First-principles data

[MACE-MPA-0 (machine-learned potential)] Mg2SnO4 (space group Cmc21): volume per atom = 11.1 Å³ per atom
[r²SCAN] Zr₂CuAs₂ (space group P6₃/mmc): volume per atom = 18.0 Å³ per atom
[SevenNet-l3i5 (machine-learned potential)] BaCuPTe₄ (space group I4̄): volume per atom = 35.8 Å³ per atom
[r²SCAN] ZrSeTe (space group I2₁2₁2₁), +1% uniaxial strain parallel to [010]: volume per atom = 38.2 Å³ per atom
[r²SCAN] CuAg₆Sn₂ (space group P6̄2m): volume per atom = 18.5 Å³ per atom
[BEEF-vdW] cubic scandium dodecaboride, at 1.5 GPa: volume per atom = 7.8 Å³ per atom [measured: ScB12 (Fm-3m) at ambient pressure: volume = 7.80 Å³/atom (diffraction)]
[rev-vdW-DF2] GeSn2Zn3O6 (space group P4mm), at 1 GPa: volume per atom = 14.7 Å³ per atom
[OFR2] CaInAlSe4 (space group I-4), -1% biaxial strain in the (100) plane: volume per atom = 27.4 Å³ per atom
[HSE] BiGa₂AlN₄ (space group Fmm2): volume per atom = 13.0 Å³ per atom
[GGA-PBEsol] inverse spinel magnesium orthotitanate (space group Imma), under biaxial strain of +3% in the (001) plane: volume per atom = 10.9 Å³ per atom
[PET-OMat-S (machine-learned potential)] Ba₂IrCuAl₄ (space group Amm2): volume per atom = 24.1 Å³ per atom
[r²SCAN] Sc₈In₂AlGa (space group Imm2), under biaxial strain of +1.5% in the (100) plane: volume per atom = 22.4 Å³ per atom
[r²SCAN] Sr₃Ga₃Ge₂TaO₁₄ (space group P321): volume per atom = 13.6 Å³ per atom
[PET-MAD-S 1.6 (machine-learned potential)] HgZn₄Te₅ (space group R3m): volume per atom = 29.8 Å³ per atom
[r²SCAN] YAB (YAl₃B₄O₁₂) (space group R32), at 12 GPa: volume per atom = 8.5 Å³ per atom [measured: YAl3B4O12 (R32) at ambient pressure: volume = 9.02 Å³/atom (diffraction)]
[PET-MAD-S 1.6 (machine-learned potential)] FrK₂NbO₄ (space group I4̄2m): volume per atom = 22.2 Å³ per atom